| compound | symmetry | case | functional | result | measured |
|---|---|---|---|---|---|
| Sr2PoS | P4/mmm | - | DFT-HSE06 | calculated energy gap 2.6 eV | - |
| Ba4Zn2AsP3 | Cm | - | PET-MAD-S 1.6+D3(BJ) (machine-learned potential) | G_VRH 20.04 GPa; Young's modulus (Voigt–Reuss–Hill average) 52.60 GPa; highest Γ-point phonon frequency of the simulation cell 284.8 cm⁻¹; ΔH_mix relative to Ba2ZnAs2 (Ibam) and Ba2ZnP2 (Ibam) 1.236 meV/atom; Poisson's ratio from the Hill-averaged bulk and shear moduli 0.312; longitudinal wave velocity of the polycrystalline aggregate 3.840 km s⁻¹ | - |
| Hf2ZrS6 | Cm | - | DFT-HSE06 | calculated energy gap 1.8 eV | - |
| CoNiRu4 | P4/mmm | - | DFT-HSE06 | electronic density of states near the Fermi level (within about 0.2 eV) 0.804 states/eV per atom | - |
| FrKBr2 | R-3m | - | AM05 | volume 44 Å3/atom | - |
| 3C-SiC | - | (111) plane strained biaxially by +4.5% | GAM | volume 11 Å3/atom | unstrained SiC (F-43m): volume 10.35 Å³/atom (diffraction) |
| Zr3C2As | P63/mmc | - | DFT-PBEsol | heat of formation -1.0 eV per atom | - |
| K2NaRbAg2Bi2 | Pm | - | DFT-PBEsol | calculated energy gap 0.6 eV | - |
| In4As3P | Cm | - | DFT-r2SCAN | volume 28 Å3/atom | - |
| Al5AsSb4 | R3m | -2.4% biaxial strain in the (0001) plane | PET-MAD-S 1.6 (machine-learned potential) | direction-averaged lattice contribution to the thermal conductivity at 300 K 30.30 W/(m K); lattice thermal conductivity κ_⊥ (normal to c) at 300 K 32.67 W/(m K); average lattice thermal conductivity of the isotopically pure crystal at 300 K 30.79 W/(m K) | - |
| RbMoTeO6 | P312 | - | MACE-MPA-0 (machine-learned potential) | volume 18 Å3/atom | - |
| In3GaS3Se3 | R3 | (0001) plane strained biaxially by -2% | HSE12 | calculated energy gap 0.7 eV | - |